Calculated properties

formula & symmetry & system & experimental value & theory & remark & computed minimum direct band gap [eV] \\
\hline
calcium magnesium fluoride CaMgF$_4$ & Pmn2$_1$ & - & - & HSE06@PBE & - & 8.550 \\
barium zirconium sulfide BaZrS$_3$ & P6$_3$/mmc & - & BaZrS3 (distorted perovskite, Pnma): band gap 1.81 eV (ceramic, 300 K, photoluminescence) & r2SCAN+SOC & - & 0.259 \\
AgPb$_4$O$_4$Cl & P4/n & biaxially strained by -0.75% in the (001) plane & - & rev-vdW-DF2 & - & 2.491 \\
Cu$_4$ICl$_3$ & P-43m & - & - & optB88-vdW & - & 0.632 \\
Al$_4$P$_2$AsSb & Cm & uniaxial [010] strain of -3% & - & PBE0@PBE & - & 1.878 \\
alpha-Al$_2$O$_3$ & R-3c & biaxially strained by -3.6% in the (0001) plane & unstrained Al2O3 (R-3c): band gap 8.8 eV & HSE06@PBE & - & 8.352 \\
CdGe2Cl6 & P-3m1 & - & - & HSE06@PBE & - & 3.740 \\
zincblende AlN & - & - & AlN (F-43m): smallest direct gap 5.93 eV (film, spectroscopic ellipsometry) & PBE+D3(BJ) & - & 4.358 \\
InTe & P63/mmc & -2.4% biaxial strain in the (0001) plane & InTe (P63/mmc): band gap 2.1 eV (film, 1 layer, scanning tunnelling spectroscopy) & HSE06 & - & 1.312 \\
Li2TaNbO6 & R3 & -1.6% uniaxial strain along [0001] & - & PBE & - & 3.566 \\
CO2 & C2/c & - & - & mBJ & - & 8.486 \\
lead tin titanium oxide Pb$_2$SnTiO$_6$ & P4mm & relaxed from the Cm phase & - & GW (G₀W₀@PBE) & - & 3.678 \\
tungsten molybdenum telluride WMoTe$_4$ & Cm & under 4 GPa & - & PBE+D3(BJ) & - & 0.906 \\
CdInAlO4 & Imma & +2.4% biaxial strain in the (001) plane, other dimensions held & - & vdW-DF-cx & - & 1.124 \\
strontium titanium oxide SrTiO$_3$ & P4mm & under biaxial strain of +1.6% in the (001) plane, other dimensions fixed & unstrained SrTiO3 (cubic perovskite, Pm-3m): smallest direct gap 3.77 eV (single crystal, 300 K, spectroscopic ellipsometry) & HSE06 & - & 3.719 \\
tetragonal BaTiO3 & P4mm & - & smallest direct gap 3.05 eV (298 K, optical absorption) & HSE06 & - & 3.803 \\
indium gallium nitride InGa$_5$N$_6$ & Cm & biaxially strained by +1.5% in the (001) plane & - & HSE06@PBE & - & 2.380 \\
orthorhombic InS & - & +4.5% shear deformation between [100] and [001] & unstrained InS (Pnnm): smallest direct gap 2.45 eV (single crystal, 290 K, electroreflectance) & GW (G₀W₀@PBE) & - & 2.194 \\
indium aluminum antimonide InAl$_3$Sb$_4$ & Amm2 & - & - & PBE & - & 0.676 \\
GaBNAs & P-6m2 & - & - & r2SCAN+D3(BJ) & - & 0.893 \\
Zr$_2$S$_3$Se & P3m1 & - & - & r2SCAN & - & 1.332 \\
AuLi2AsS4 & P-42m & - & - & r2SCAN & - & 0.836 \\
rhombohedral KAsF$_6$ & - & uniaxial [11-20] strain of -3% & - & HSE06@PBE & - & 7.281 \\
lithium sodium oxide LiNaO & P4/nmm & biaxially strained by -0.8% in the (001) plane & - & mBJ & - & 6.304 \\
zincblende SnC & - & - & - & PBE0 & doubtful: the pseudopotential, basis or grid may have caused an error & 3.271 \\
tungsten molybdenum oxide W$_2$MoO$_9$ & P-3m1 & - & - & WC & - & 0.532 \\
KCa$_4$AsO$_3$ & P-6m2 & - & - & mBJ & - & 3.416 \\
Ca$_3$PCl$_3$ & Pm-3m & - & - & HSE06@PBE & - & 2.861 \\
SnGe$_2$SiO$_8$ & Pm & uniaxial [010] strain of -1.5% & - & PBE+D3 & - & 1.723 \\
BaSiO$_3$ & Amm2 & under biaxial strain of +2% in the (001) plane, other dimensions fixed & - & PBE0@PBE & - & 5.715 \\
sodium niobium oxide NaNbO$_3$ & Amm2 & - & NaNbO3 (Pbcm): smallest direct gap 4.45 eV (295 K, spectroscopic ellipsometry) & LDA (VWN) & - & 2.929 \\
HfTiZr2O8 & P-1 & - & - & PBEsol & - & 2.491 \\